Computed values

r²SCAN+SOC predicts that SiC2As4 (Pn-3m) has a cell volume per atom of 69.9 Å³/atom.
DFT (LDA) predicts that scandium sesquioxide (C2/m, no. 12) has a cell volume per atom of 11.6 Å³/atom. When Sc2O3 (Ia-3) is measured, the volume is 11.89 Å³/atom (296 K, diffraction).
r²SCAN+rVV10 gives zinc-blende gallium(III) antimonide (F-43m, no. 216) (-1.2% (111) biaxial strain) a cell volume per atom of 28.0 Å³/atom.
DFT-r2SCAN predicts that AgScS2 (R-3m, no. 166) has a cell volume per atom of 23.0 Å³/atom.